Relaxed structures from a DFT study of Pd on Pb's site in Pb2ZrTiO6 (R3m)

They can include metastable forms and reference structures, such as a clean host or a free molecule. Learned potentials proposed many of the starting structures, and made any amorphous part.

A periodic cell (O36Pb11PdTi6Zr6, charge +2), relaxed in r2SCAN with forces of up to 0.12 eV/Å left:
60
Lattice="5.7339 -6.621 -4.7477 -2.867 8.2762 -4.7477 5.7339 6.621 4.7477" pbc="T T T"
O 4.082 2.41 -7.644
Ti 2.853 1.686 -6.267
O 2.656 3.359 -5.355
O 7.136 5.767 -5.354
O 5.791 -1.654 -5.308
O 4.149 0.776 -5.276
O 1.449 5.989 -5.289
O 4.35 5.791 -5.161
Pb 5.953 3.501 -5.143
Pb 2.967 -1.483 -4.973
Pb 0.126 3.282 -4.975
Zr 5.694 0.068 -3.903
Zr 2.847 4.945 -3.916
Zr 8.663 5.03 -3.941
O 4.234 -1.054 -2.993
O 6.921 4.056 -3.016
O 1.13 4.218 -3.01
O 1.354 8.965 -2.891
O 4.155 9.026 -2.863
O 7.105 8.985 -2.891
O 7.176 -0.843 -2.791
O 2.711 6.637 -2.754
O 8.384 6.672 -2.817
Pb 5.53 -3.185 -2.565
O 5.27 1.631 -2.586
Pb 8.849 1.754 -2.558
O 3.989 3.81 -2.601
Pb 5.846 6.815 -2.585
Pb 0.178 6.618 -2.518
Pd 3.397 2.005 -1.907
Ti 2.845 -1.606 -1.622
Ti 0.036 3.364 -1.597
Ti 5.891 3.451 -1.581
Ti 8.492 -1.594 -1.542
Ti 2.884 8.299 -1.528
O 3.054 0.271 -0.849
O 1.72 2.572 -0.839
O 8.674 0.011 -0.563
O 7.223 2.595 -0.617
O 5.705 5.014 -0.631
O 7.055 7.53 -0.575
O 2.719 9.974 -0.6
O 10.193 2.455 -0.46
O 4.177 7.477 -0.485
O 1.335 7.554 -0.477
O 4.323 12.552 -0.495
O 4.373 2.561 -0.36
Pb 5.59 -0.036 -0.109
Pb 11.225 0.059 -0.137
Pb 2.898 5.08 -0.129
Zr 8.508 1.713 0.839
Zr 5.771 6.664 0.842
Zr 2.728 1.655 0.92
O 7.213 5.647 1.838
O 2.788 3.361 1.943
O 4.241 5.691 1.865
O 5.597 8.385 1.884
O 8.638 3.328 2.046
O 4.187 10.67 2.03
Pb 5.639 3.525 2.228

A periodic cell (O36Pb11PdTi6Zr6, charge +1, atomic moments summing to 0.9 μB), relaxed in r2SCAN with forces of up to 0.18 eV/Å left:
60
Lattice="5.7339 -6.621 -4.7477 -2.867 8.2762 -4.7477 5.7339 6.621 4.7477" pbc="T T T"
O 4.193 2.437 -7.631
Ti 2.827 1.636 -6.25
O 2.801 3.323 -5.353
O 5.498 -1.654 -5.341
O 4.304 0.891 -5.341
O 4.32 5.725 -5.312
O 1.487 5.942 -5.298
O 7.183 5.894 -5.347
Pb 5.552 3.334 -4.831
Pb 2.989 8.038 -4.673
Zr 5.799 -0.055 -4.022
Zr 2.787 4.831 -3.856
Zr 8.516 4.996 -3.913
O 1.479 8.918 -2.958
O 7.162 -1.037 -2.913
O 4.142 -0.765 -2.912
O 5.699 1.704 -2.857
O 4.343 4.05 -2.891
O 7.001 4.11 -2.889
O 2.992 6.665 -2.89
O 4.177 9.049 -2.898
O 7.177 8.97 -2.902
O 3.017 -3.22 -2.821
O 1.193 4.188 -2.836
O 8.652 6.69 -2.841
Pb -0.124 6.675 -2.577
Pb 5.679 -3.28 -2.46
Pb 8.693 1.776 -2.497
Pb 5.64 6.727 -2.472
Pd 4.157 0.922 -1.797
Ti 2.774 -1.742 -1.539
Ti 8.548 -1.634 -1.542
Ti 0.042 3.283 -1.501
Ti 5.768 3.415 -1.536
Ti 2.827 8.318 -1.506
O 2.76 0.026 -0.639
O 8.39 -0.022 -0.556
O 10.015 2.359 -0.584
O 4.293 2.51 -0.563
O 5.586 4.986 -0.56
O 1.45 7.373 -0.6
O 7.183 7.366 -0.551
O 4.306 7.549 -0.561
O 2.758 9.949 -0.624
O 7.174 2.626 -0.547
O 4.371 12.357 -0.483
O 1.328 2.624 -0.393
Pb 11.394 0.079 -0.059
Pb 2.955 4.95 -0.099
Pb 8.584 5.069 -0.132
Pb 5.593 9.914 -0.024
Zr 2.809 1.654 0.811
Zr 8.566 1.709 0.835
Zr 5.772 6.656 0.916
O 4.201 10.581 1.844
O 3.025 3.365 1.882
O 7.139 5.552 1.886
O 4.151 5.813 1.858
O 5.682 8.384 1.911
Pb 5.543 3.359 2.199

A periodic cell (O36Pb11PdTi6Zr6, charge +1, atomic moments summing to 0.9 μB), relaxed in r2SCAN:
60
Lattice="5.7339 -6.621 -4.7477 -2.867 8.2762 -4.7477 5.7339 6.621 4.7477" pbc="T T T"
O 4.051 2.481 -7.731
Ti 2.934 1.65 -6.318
O 4.447 1.048 -5.394
O 5.553 -1.607 -5.324
O 2.76 3.385 -5.349
O 4.283 5.783 -5.264
O 1.425 6.032 -5.257
O 7.109 5.908 -5.218
Pb 5.823 3.326 -4.904
O 1.702 0.877 -4.842
Pb 0.22 3.121 -4.849
Zr 5.594 0.064 -3.896
Zr 2.865 4.901 -3.864
Zr 8.684 4.938 -3.904
O 7.021 -1.009 -2.897
O 3.872 -0.499 -2.925
O 7.072 4.16 -2.914
O 2.932 6.741 -2.866
O 1.32 8.926 -2.906
O 4.043 9.249 -2.894
O 3.012 -3.218 -2.799
Pd 2.243 0.77 -2.818
O 5.866 1.774 -2.822
O 4.387 4.111 -2.829
O 1.265 4.211 -2.824
O 0.348 1.582 -2.71
Pb 5.833 6.412 -2.744
O 8.54 6.614 -2.669
O 7.034 8.882 -2.672
Pb 5.874 -3.37 -2.54
Pb 0.114 6.688 -2.51
Pb 8.463 1.734 -2.446
Ti 5.633 3.268 -1.561
Ti 2.843 -1.788 -1.539
Ti 8.572 -1.669 -1.495
Ti -0.028 3.359 -1.485
Ti 2.869 8.263 -1.545
O 2.501 0.194 -0.847
O 5.796 5.062 -0.661
O 7.242 2.651 -0.553
O 1.481 7.373 -0.554
O 2.663 9.969 -0.628
O 8.396 -0.006 -0.524
O 10.112 2.317 -0.51
O 4.353 7.649 -0.529
O 4.422 2.552 -0.376
O 1.374 2.786 -0.357
O 4.353 12.444 -0.447
Pb 8.363 4.875 -0.263
Pb 5.784 -0.089 -0.112
Pb 2.578 4.928 -0.098
Zr 2.834 1.667 0.701
Zr 5.519 6.527 0.763
Zr 8.614 1.617 0.896
O 7 5.45 1.839
O 4.059 5.822 1.901
O 4.281 10.438 1.887
O 2.867 3.336 1.963
Pb 5.586 3.13 2.147
Pb 5.724 6.648 4.497

A periodic cell (O36Pb11PdTi6Zr6, charge +2), relaxed in r2SCAN with forces of up to 0.18 eV/Å left:
60
Lattice="5.7339 -6.621 -4.7477 -2.867 8.2762 -4.7477 5.7339 6.621 4.7477" pbc="T T T"
O 4.262 2.408 -7.641
Ti 2.834 1.632 -6.258
O 2.887 3.346 -5.364
O 5.489 -1.678 -5.321
O 4.358 0.946 -5.313
O 4.241 5.875 -5.287
O 7.18 5.991 -5.311
O 1.511 6.002 -5.224
Pb 5.507 3.241 -4.831
Pb 3.099 7.893 -4.64
Zr 5.801 -0.072 -4.041
Zr 8.515 5.016 -3.91
Zr 2.797 4.781 -3.837
O 7.194 -1.083 -2.987
O 1.54 8.838 -3.017
O 4.173 9.019 -2.961
O 4.363 4.009 -2.877
O 7.024 4.135 -2.868
O 3.063 6.626 -2.853
O 7.218 8.963 -2.908
O 3.027 -3.222 -2.787
O 4.213 -0.778 -2.846
O 5.801 1.666 -2.786
O 1.216 4.173 -2.805
O 8.701 6.679 -2.789
Pb -0.145 6.707 -2.628
Pb 5.738 -3.237 -2.47
Pb 8.65 1.791 -2.496
Pb 5.673 6.71 -2.472
Pd 4.327 0.859 -1.674
Ti 8.602 -1.627 -1.597
Ti 2.805 -1.724 -1.523
Ti 0.066 3.278 -1.493
Ti 5.808 3.447 -1.517
Ti 2.841 8.327 -1.504
O 2.783 9.977 -0.654
O 2.819 0.037 -0.619
O 8.186 0.034 -0.602
O 10.04 2.308 -0.582
O 5.599 5.025 -0.558
O 1.501 7.369 -0.581
O 4.334 7.574 -0.56
O 4.389 2.492 -0.505
O 7.249 2.741 -0.509
O 7.214 7.396 -0.531
O 4.384 12.385 -0.474
O 1.352 2.61 -0.369
Pb 0.018 0.135 -0.079
Pb 8.581 5.031 -0.141
Pb 2.963 5.053 -0.147
Pb 5.567 9.92 -0.01
Zr 2.859 1.683 0.819
Zr 8.608 1.721 0.841
Zr 5.81 6.685 0.921
O 4.213 10.589 1.834
O 7.159 5.567 1.902
O 4.146 5.84 1.875
O 5.709 8.394 1.92
O 3.019 3.336 1.993
Pb 5.618 3.383 2.203

A periodic cell (O78Pb25PdTi13Zr13, charge +2), relaxed in r2SCAN:
130
Lattice="11.4679 -3.3105 4.7477 8.6009 1.6552 -9.4954 2.867 8.2762 9.4954" pbc="T T T"
O 9.928 2.432 -7.61
Ti 8.592 1.661 -6.252
O 7.182 0.734 -5.339
O 10.005 0.771 -5.336
O 15.707 0.772 -5.283
O 12.855 0.851 -5.297
O 8.574 3.294 -5.315
Pb 11.525 3.307 -4.835
Zr 17.196 -0.003 -3.899
Zr 8.629 4.908 -3.875
Zr 11.411 0.042 -3.848
O 10.282 4.246 -2.967
O 15.681 -0.955 -2.877
O 12.927 -0.915 -2.871
O 11.433 1.778 -2.873
O 18.658 -0.927 -2.831
O 12.896 4.02 -2.778
O 17.072 1.628 -2.725
O 6.179 1.612 -2.59
O 7.428 3.787 -2.587
Pb 14.389 1.738 -2.509
Pb 11.407 6.569 -2.45
Pd 8.044 1.986 -1.878
Ti 11.444 3.292 -1.569
Ti 5.54 3.423 -1.568
Ti 14.348 -1.639 -1.495
Ti 17.204 3.364 -1.502
O 8.38 0.254 -0.82
O 9.695 2.562 -0.794
O 2.793 -0.014 -0.556
O 14.345 0.03 -0.619
O 4.234 2.534 -0.611
O 15.661 2.551 -0.588
O 17.257 4.955 -0.551
O 9.988 7.404 -0.56
O 12.862 7.43 -0.58
O 12.711 2.414 -0.463
O 11.383 4.917 -0.548
Pb 17.216 0.225 -0.432
O 18.457 2.349 -0.409
O 7.033 2.539 -0.349
Pb 5.765 -0.023 -0.06
Pb 11.556 -0.049 -0.083
Pb 8.603 4.97 -0.059
Pb 14.328 4.971 -0.03
Zr 2.875 1.636 0.867
Zr 14.315 1.661 0.852
Zr 11.445 6.595 0.875
Zr 8.64 1.629 0.966
O 16.002 0.745 1.724
O 10.188 0.735 1.808
O 11.517 -1.604 1.924
O 7.136 0.682 1.89
O 12.897 0.676 1.894
O 4.389 0.803 1.897
O 2.773 3.378 1.899
O 8.649 3.368 1.923
O 14.278 3.356 1.924
O 19.989 3.359 1.884
O 7.212 5.678 1.874
O 9.945 5.739 1.946
O 12.979 5.718 1.868
O 15.704 5.655 1.869
O 18.68 5.734 1.886
O 11.468 8.354 1.86
Pb 8.544 -1.694 2.317
Pb 14.082 -1.736 2.273
Pb 5.706 3.358 2.339
Pb 11.527 3.367 2.331
Pb 17.19 3.527 2.264
Pb 8.593 8.314 2.29
Pb 14.319 8.281 2.31
Ti 5.703 -0.009 3.259
Ti 11.453 0.002 3.26
Ti 8.585 4.987 3.257
Ti 14.317 4.978 3.276
Ti 20.048 4.952 3.258
O 17.151 1.674 4.134
O 9.98 -0.781 4.183
O 12.845 -0.849 4.218
O 5.723 1.643 4.197
O 11.474 1.665 4.156
O 4.223 4.087 4.215
O 7.119 4.111 4.167
O 15.718 4.144 4.229
O 12.852 4.172 4.217
O 18.589 4.163 4.198
O 8.508 6.619 4.189
O 14.341 6.629 4.156
O 20.076 6.607 4.163
O 9.946 4.113 4.286
Pb 11.455 6.74 4.608
Pb 8.61 1.73 4.699
Pb 14.263 1.677 4.713
Pb 5.78 6.672 4.725
Pb 17.156 6.656 4.721
Zr 5.738 3.33 5.641
Zr 17.185 3.304 5.633
Zr 8.631 8.33 5.623
Zr 11.443 3.346 5.661
O 10.057 7.2 6.501
O 7.276 2.412 6.606
O 12.968 2.399 6.597
O 15.674 2.366 6.641
O 5.717 5.085 6.617
O 12.788 7.309 6.58
O 4.394 7.455 6.61
O 9.988 2.265 6.658
O 17.147 5.02 6.689
O 7.13 7.403 6.653
O 11.436 4.983 6.806
Pb 11.615 0.027 6.982
Pb 14.411 5.075 7.019
Pb 8.617 5.172 6.996
Ti 11.464 6.629 7.917
Ti 14.323 1.689 7.99
Ti 5.694 6.602 8.008
O 12.801 0.89 8.904
O 14.282 3.337 8.906
O 7.108 5.765 8.95
O 15.739 5.845 8.952
O 18.635 5.839 8.998
O 9.973 5.959 8.967
O 12.841 5.971 9.012
Pb 11.452 3.251 9.464
Pb 2.884 8.239 9.466
Zr 14.282 4.948 10.36
Zr 8.587 5 10.353
O 12.785 4.039 11.363
O 8.535 6.698 11.419

A periodic cell (O78Pb25PdTi13Zr13, charge +2), relaxed in r2SCAN:
130
Lattice="11.4679 -3.3105 4.7477 8.6009 1.6552 -9.4954 2.867 8.2762 9.4954" pbc="T T T"
O 9.914 2.468 -7.611
Ti 8.606 1.634 -6.227
O 7.175 0.724 -5.329
O 12.941 0.751 -5.342
O 10.073 0.887 -5.337
O 15.791 0.852 -5.31
O 8.521 3.293 -5.311
Pb 11.378 3.394 -4.864
Zr 11.518 -0.056 -4.029
Zr 17.155 -0.03 -3.863
Zr 8.577 4.847 -3.827
O 12.932 -1.057 -3.005
O 18.671 -0.955 -2.882
O 17.319 1.737 -2.891
O 10.151 4.041 -2.892
O 12.788 4.065 -2.912
O 15.595 -0.722 -2.751
O 11.545 1.638 -2.763
O 5.747 1.727 -2.8
O 6.964 4.193 -2.816
Pb 14.271 1.651 -2.468
Pb 11.306 6.646 -2.485
Pd 10.058 0.806 -1.683
Ti 14.35 -1.734 -1.58
Ti 5.791 3.251 -1.473
Ti 17.181 3.269 -1.511
Ti 11.527 3.408 -1.522
O 2.821 -0.036 -0.559
O 8.538 0 -0.639
O 13.841 0.018 -0.604
O 15.806 2.28 -0.609
O 4.284 2.43 -0.577
O 18.675 2.531 -0.551
O 12.987 2.688 -0.566
O 17.12 4.91 -0.558
O 11.377 4.98 -0.572
O 10.07 7.492 -0.578
O 10.127 2.44 -0.528
O 12.984 7.347 -0.526
O 7.104 2.639 -0.353
Pb 5.691 -0.056 -0.052
Pb 14.277 5.035 -0.063
Pb 17.195 -0.03 -0.02
Pb 8.558 4.968 -0.047
Pb 11.712 -0.341 0.14
Zr 8.581 1.659 0.826
Zr 14.322 1.706 0.849
Zr 2.853 1.631 0.855
Zr 11.447 6.635 0.869
Zr 17.177 6.571 0.883
O 10.099 0.516 1.719
O 15.726 0.633 1.799
O 4.381 0.705 1.841
O 12.715 0.815 1.813
O 11.629 -1.641 1.882
O 7.132 0.723 1.871
O 8.804 3.34 1.935
O 20.18 3.341 1.871
O 2.999 3.368 1.891
O 14.437 3.378 1.931
O 7.176 5.558 1.852
O 12.895 5.619 1.865
O 18.645 5.589 1.903
O 15.59 5.837 1.878
O 9.866 5.856 1.88
O 11.527 8.363 1.893
Pb 14.507 -1.656 2.25
Pb 8.578 -1.57 2.236
Pb 14.307 8.267 2.204
Pb 17.205 3.23 2.311
Pb 5.666 3.299 2.254
Pb 11.434 3.326 2.275
Pb 8.662 8.225 2.309
Ti 5.749 -0.016 3.224
Ti 8.591 4.936 3.248
Ti 14.318 4.922 3.243
Ti 11.453 -0.019 3.284
Ti 20.029 4.97 3.265
O 5.704 1.628 4.147
O 11.322 1.656 4.128
O 14.198 6.617 4.134
O 10.04 -0.918 4.15
O 12.887 -0.752 4.221
O 17.008 1.666 4.164
O 18.682 3.986 4.195
O 7.224 4.065 4.203
O 12.943 4.056 4.2
O 4.323 4.163 4.179
O 10.106 4.284 4.216
O 15.824 4.287 4.222
O 8.464 6.628 4.162
O 19.955 6.556 4.245
Pb 17.163 6.555 4.623
Pb 11.423 -3.281 4.721
Pb 8.57 1.62 4.705
Pb 14.376 1.588 4.679
Pb 5.822 6.577 4.724
Pb 11.404 6.557 4.652
Zr 5.719 3.275 5.586
Zr 11.466 3.267 5.627
Zr 17.181 3.267 5.626
Zr 8.675 8.278 5.671
O 7.206 2.333 6.626
O 12.918 2.277 6.619
O 9.912 2.474 6.63
O 15.621 2.48 6.619
O 5.899 5.016 6.616
O 4.335 7.232 6.623
O 10.062 7.172 6.607
O 7.053 7.46 6.607
O 12.821 7.452 6.64
O 11.666 5.024 6.672
O 17.322 5.027 6.69
Pb 8.448 4.907 7.01
Pb 14.285 4.966 7.029
Pb 11.399 -0.014 7.056
Ti 14.305 1.618 7.974
Ti 11.397 6.501 7.976
Ti 5.705 6.616 7.992
O 12.954 0.695 8.939
O 14.217 3.289 8.908
O 7.226 5.836 8.912
O 15.697 5.833 8.932
O 10.108 5.712 8.998
O 18.597 5.935 9.01
O 12.978 5.962 8.985
Pb 11.371 3.16 9.462
Zr 14.308 4.821 10.363
O 12.768 4.094 11.397
O 8.657 6.677 11.364

A periodic cell (O78Pb25PdTi13Zr13), relaxed in r2SCAN:
130
Lattice="11.4679 -3.3105 4.7477 8.6009 1.6552 -9.4954 2.867 8.2762 9.4954" pbc="T T T"
O 9.919 2.424 -7.63
Ti 8.564 1.65 -6.229
O 10.031 0.829 -5.388
O 7.145 0.8 -5.302
O 12.87 0.832 -5.329
O 15.728 0.816 -5.321
O 8.631 3.321 -5.307
Pb 11.315 3.355 -4.838
Zr 11.486 -0.028 -3.979
Zr 17.172 0.004 -3.864
Zr 8.532 4.908 -3.83
O 12.919 -0.871 -2.86
O 15.631 -0.864 -2.876
O 11.307 1.777 -2.917
O 17.145 1.759 -2.873
O 12.82 4.017 -2.864
O 10.185 4.247 -2.898
O 18.688 -0.856 -2.847
O 5.612 1.764 -2.819
O 6.998 4.129 -2.813
Pb 11.343 6.651 -2.473
Pb 14.349 1.68 -2.439
Pd 9.758 0.966 -1.872
Ti 14.317 -1.665 -1.504
Ti 5.757 3.29 -1.474
Ti 17.169 3.327 -1.499
Ti 11.474 3.39 -1.533
O 2.828 0.006 -0.576
O 8.461 0.01 -0.625
O 14.305 -0.002 -0.566
O 4.193 2.53 -0.582
O 12.824 2.456 -0.585
O 15.712 2.48 -0.593
O 18.591 2.476 -0.558
O 9.931 2.57 -0.625
O 11.453 4.968 -0.556
O 17.148 4.961 -0.557
O 9.989 7.429 -0.59
O 12.877 7.455 -0.552
O 6.988 2.564 -0.348
Pb 11.626 -0.137 0.019
Pb 5.706 0.033 -0.049
Pb 17.102 0.011 0.007
Pb 8.543 4.942 -0.038
Pb 14.299 5.024 -0.032
Zr 8.57 1.656 0.833
Zr 2.828 1.669 0.868
Zr 14.281 1.696 0.875
Zr 11.418 6.643 0.874
Zr 17.158 6.62 0.888
O 10.098 0.756 1.827
O 15.789 0.804 1.846
O 11.436 -1.598 1.927
O 7.088 0.741 1.874
O 4.372 0.796 1.856
O 12.813 0.773 1.926
O 2.838 3.406 1.898
O 8.629 3.389 1.891
O 14.308 3.439 1.871
O 20.019 3.398 1.866
O 7.203 5.703 1.857
O 18.676 5.742 1.888
O 9.903 5.755 1.872
O 12.938 5.767 1.874
O 15.621 5.782 1.879
O 11.413 8.388 1.875
Pb 14.276 8.296 2.246
Pb 8.554 -1.618 2.307
Pb 14.365 -1.59 2.312
Pb 5.7 3.307 2.283
Pb 11.373 3.32 2.311
Pb 17.144 3.273 2.317
Pb 8.566 8.276 2.328
Ti 5.715 0.009 3.229
Ti 8.553 4.976 3.245
Ti 14.281 4.959 3.245
Ti 20.011 4.969 3.248
Ti 11.417 0.005 3.254
O 9.972 -0.82 4.177
O 12.824 -0.815 4.222
O 5.737 1.659 4.153
O 11.38 1.673 4.166
O 17.094 1.696 4.17
O 4.237 4.126 4.199
O 7.131 4.139 4.175
O 12.853 4.128 4.159
O 18.585 4.142 4.184
O 10.004 4.187 4.199
O 15.719 4.17 4.19
O 8.539 6.641 4.155
O 14.263 6.626 4.181
O 20.02 6.615 4.188
Pb 11.444 -3.272 4.717
Pb 14.329 1.631 4.691
Pb 8.558 1.659 4.709
Pb 5.726 6.635 4.727
Pb 11.363 6.634 4.674
Pb 17.21 6.598 4.704
Zr 5.684 3.302 5.61
Zr 11.439 3.302 5.621
Zr 17.153 3.305 5.624
Zr 8.608 8.308 5.668
O 7.218 2.434 6.612
O 9.918 2.438 6.637
O 12.946 2.416 6.614
O 15.637 2.444 6.637
O 5.741 5.048 6.623
O 11.539 5.066 6.624
O 17.181 5.069 6.631
O 10.004 7.226 6.605
O 4.332 7.348 6.616
O 7.039 7.409 6.6
O 12.705 7.498 6.579
Pb 8.465 4.99 7.028
Pb 11.422 0.016 7.075
Pb 14.297 4.929 7.07
Ti 14.286 1.649 7.997
Ti 11.381 6.535 7.97
Ti 5.678 6.634 7.988
O 12.843 0.84 8.923
O 14.271 3.322 8.914
O 7.138 5.8 8.912
O 10.018 5.761 8.944
O 12.886 5.845 8.916
O 15.748 5.786 8.942
O 18.624 5.815 8.929
Pb 11.404 3.247 9.47
Zr 14.288 4.944 10.384
O 12.774 4.061 11.368
O 8.572 6.727 11.358

A periodic cell (O78Pb25PdTi13Zr13, charge -2), relaxed in r2SCAN:
130
Lattice="11.4679 -3.3105 4.7477 8.6009 1.6552 -9.4954 2.867 8.2762 9.4954" pbc="T T T"
O 9.987 2.35 -7.61
Ti 8.588 1.645 -6.215
O 9.975 0.711 -5.341
O 15.721 0.771 -5.3
O 7.095 0.905 -5.321
O 12.848 0.919 -5.271
O 8.674 3.299 -5.286
Pb 11.48 3.353 -4.757
Zr 11.383 -0.003 -3.857
Zr 17.191 -0.014 -3.853
Zr 8.605 4.909 -3.826
O 15.69 -0.928 -2.852
O 12.946 -0.819 -2.855
O 17.083 1.74 -2.867
O 11.295 1.787 -2.864
O 12.89 3.962 -2.887
O 18.757 -0.781 -2.849
O 5.598 1.763 -2.81
O 7.044 4.11 -2.828
O 10.21 4.266 -2.803
Pb 11.504 6.676 -2.466
Pb 14.331 1.726 -2.436
Pd 9.647 1.023 -1.732
Ti 14.347 -1.652 -1.489
Ti 5.788 3.3 -1.477
Ti 17.206 3.316 -1.493
Ti 11.439 3.384 -1.449
O 2.944 0.049 -0.592
O 14.365 -0.003 -0.552
O 12.829 2.407 -0.571
O 18.582 2.393 -0.56
O 15.713 2.54 -0.562
O 4.205 2.607 -0.563
O 17.285 4.951 -0.563
O 11.721 5.068 -0.615
O 9.984 7.367 -0.587
O 8.4 -0.059 -0.489
O 12.853 7.62 -0.531
O 7.022 2.53 -0.385
O 10.063 2.945 -0.25
Pb 11.614 -0.062 -0.05
Pb 5.839 -0.009 -0.032
Pb 17.178 0.041 0.003
Pb 8.599 4.967 -0.042
Pb 14.351 5.027 -0.04
Zr 8.621 1.689 0.83
Zr 2.886 1.647 0.896
Zr 14.32 1.692 0.891
Zr 11.47 6.647 0.867
O 10.136 0.828 1.842
O 19.95 3.405 1.849
O 9.994 5.625 1.833
O 11.373 -1.573 1.928
O 7.125 0.735 1.903
O 12.848 0.749 1.937
O 4.429 0.858 1.907
O 15.845 0.85 1.858
O 2.775 3.399 1.889
O 14.217 3.441 1.892
O 15.73 5.677 1.863
O 7.277 5.825 1.892
O 18.755 5.81 1.886
O 13.031 5.873 1.884
O 11.314 8.385 1.882
O 8.413 3.385 1.975
Pb 8.626 -1.583 2.305
Pb 14.416 -1.623 2.327
Pb 5.837 3.245 2.288
Pb 11.45 3.296 2.288
Pb 17.257 3.29 2.313
Pb 8.59 8.267 2.319
Pb 14.369 8.266 2.31
Ti 5.724 0.006 3.272
Ti 11.473 -0.006 3.251
Ti 8.579 4.963 3.261
Ti 14.348 4.97 3.253
Ti 20.06 4.984 3.256
O 14.482 6.661 4.129
O 12.821 -0.871 4.225
O 9.951 -0.739 4.18
O 5.831 1.671 4.188
O 11.471 1.67 4.164
O 17.169 1.697 4.18
O 4.222 4.06 4.233
O 9.991 4.122 4.193
O 15.725 4.125 4.207
O 18.586 4.192 4.17
O 7.102 4.26 4.225
O 12.852 4.266 4.222
O 20.141 6.612 4.199
O 8.642 6.654 4.151
Pb 11.446 6.504 4.62
Pb 11.492 -3.284 4.724
Pb 8.603 1.607 4.718
Pb 14.416 1.591 4.724
Pb 17.135 6.636 4.724
Pb 5.783 6.665 4.739
Zr 5.747 3.337 5.647
Zr 11.48 3.262 5.632
Zr 17.191 3.309 5.642
Zr 8.664 8.318 5.655
O 12.895 6.936 6.407
O 9.969 2.319 6.621
O 7.269 2.474 6.643
O 13.001 2.467 6.646
O 17.138 5.08 6.622
O 10.143 7.347 6.574
O 7.13 7.352 6.61
O 4.414 7.482 6.619
O 15.708 2.368 6.654
O 11.254 4.95 6.694
O 5.594 5.07 6.675
Pb 8.749 4.997 7.039
Pb 14.323 4.981 7.029
Pb 11.485 -0.01 7.088
Ti 11.488 6.663 7.922
Ti 14.341 1.65 8.028
Ti 5.751 6.643 8.01
O 12.842 0.856 8.94
O 12.885 5.806 8.91
O 15.742 5.828 8.932
O 9.967 5.851 8.918
O 14.343 3.284 8.971
O 7.097 5.749 8.963
O 18.594 5.749 8.953
Pb 11.472 3.278 9.469
Zr 8.624 4.976 10.368
Zr 14.329 4.971 10.374
O 12.839 4.03 11.373
O 8.518 6.725 11.393

A periodic cell (O78Pb25PdTi13Zr13, charge -1, atomic moments summing to 1 μB), relaxed in r2SCAN:
130
Lattice="11.4679 -3.3105 4.7477 8.6009 1.6552 -9.4954 2.867 8.2762 9.4954" pbc="T T T"
O 9.968 2.396 -7.614
Ti 8.609 1.653 -6.215
O 7.146 0.849 -5.3
O 10.034 0.791 -5.349
O 12.889 0.834 -5.336
O 15.754 0.803 -5.304
O 8.648 3.32 -5.306
Pb 11.461 3.361 -4.794
Zr 11.484 -0.007 -3.92
Zr 17.204 -0.004 -3.857
Zr 8.597 4.906 -3.823
O 15.685 -0.898 -2.86
O 12.975 -0.843 -2.863
O 18.737 -0.845 -2.853
O 17.171 1.749 -2.867
O 11.467 1.81 -2.934
O 10.219 4.221 -2.87
O 5.614 1.759 -2.82
O 7.05 4.095 -2.82
O 12.87 4.062 -2.849
Pb 14.336 1.689 -2.436
Pb 11.471 6.642 -2.449
Pd 9.737 0.996 -1.845
Ti 14.35 -1.667 -1.5
Ti 5.791 3.296 -1.475
Ti 17.205 3.308 -1.49
Ti 11.477 3.372 -1.504
O 2.88 0.018 -0.575
O 14.327 -0.009 -0.557
O 12.855 2.444 -0.575
O 15.736 2.487 -0.584
O 4.21 2.559 -0.574
O 11.559 5.006 -0.575
O 10.016 7.409 -0.574
O 8.414 -0.087 -0.47
O 18.615 2.448 -0.546
O 9.989 2.71 -0.483
O 17.192 4.942 -0.547
O 12.902 7.496 -0.543
O 7 2.491 -0.37
Pb 5.824 0.056 -0.053
Pb 11.65 -0.107 -0.009
Pb 17.187 0.011 0.009
Pb 8.615 4.957 -0.037
Pb 14.342 5.02 -0.037
Zr 8.633 1.659 0.828
Zr 2.881 1.659 0.885
Zr 14.335 1.69 0.878
Zr 11.469 6.642 0.881
Zr 17.208 6.624 0.889
O 10.137 0.789 1.849
O 11.435 -1.587 1.918
O 4.414 0.811 1.88
O 7.11 0.783 1.918
O 12.853 0.758 1.92
O 15.84 0.819 1.86
O 2.827 3.407 1.9
O 8.522 3.388 1.916
O 14.304 3.436 1.875
O 20.019 3.387 1.88
O 9.961 5.691 1.857
O 18.719 5.745 1.891
O 7.256 5.762 1.886
O 12.991 5.788 1.888
O 15.677 5.759 1.88
O 11.409 8.379 1.894
Pb 8.611 -1.616 2.308
Pb 14.418 -1.591 2.32
Pb 5.861 3.257 2.271
Pb 11.459 3.306 2.317
Pb 17.218 3.292 2.325
Pb 8.606 8.286 2.336
Pb 14.345 8.284 2.29
Ti 5.754 0.005 3.24
Ti 11.464 -0.005 3.255
Ti 8.603 4.972 3.252
Ti 14.33 4.967 3.252
Ti 20.062 4.966 3.256
O 9.995 -0.801 4.178
O 12.844 -0.843 4.226
O 5.769 1.656 4.187
O 11.455 1.663 4.17
O 17.174 1.682 4.184
O 4.26 4.121 4.222
O 10.026 4.138 4.187
O 15.758 4.148 4.184
O 7.157 4.175 4.195
O 12.882 4.157 4.174
O 18.616 4.157 4.19
O 8.62 6.639 4.166
O 14.355 6.629 4.179
O 20.081 6.613 4.189
Pb 11.49 -3.281 4.733
Pb 8.605 1.641 4.719
Pb 14.372 1.619 4.718
Pb 5.769 6.633 4.734
Pb 11.44 6.604 4.714
Pb 17.21 6.612 4.716
Zr 5.743 3.32 5.625
Zr 11.475 3.29 5.631
Zr 17.196 3.304 5.635
Zr 8.649 8.303 5.666
O 7.27 2.444 6.624
O 9.96 2.405 6.644
O 12.989 2.439 6.629
O 15.677 2.428 6.637
O 11.473 5.033 6.637
O 5.73 5.064 6.639
O 17.171 5.071 6.631
O 10.069 7.289 6.631
O 12.789 7.349 6.577
O 4.381 7.381 6.622
O 7.091 7.39 6.611
Pb 11.485 0.007 7.086
Pb 14.319 4.926 7.07
Pb 8.58 4.976 7.054
Ti 14.341 1.641 8.008
Ti 5.738 6.646 7.999
Ti 11.43 6.571 7.999
O 12.868 0.854 8.936
O 14.331 3.32 8.922
O 10.021 5.721 8.916
O 7.157 5.774 8.925
O 12.893 5.804 8.928
O 15.752 5.809 8.937
O 18.628 5.778 8.937
Pb 11.456 3.248 9.476
Zr 14.326 4.944 10.387
O 12.816 4.047 11.373
O 8.62 6.73 11.365
